DFT results

TlInO2 (Ima2, #46) by r2SCAN+rVV10 → calculated Eg 1.81 eV
praseodymium(III) oxide (Pr2O3) (R-3c, #167) by HSE06 (remark: 4f levels left out) → calculated Eg 5.17 eV [experiment: Pr2O3 (P-3m1): band gap 3.9 eV (single crystal, optical absorption edge)]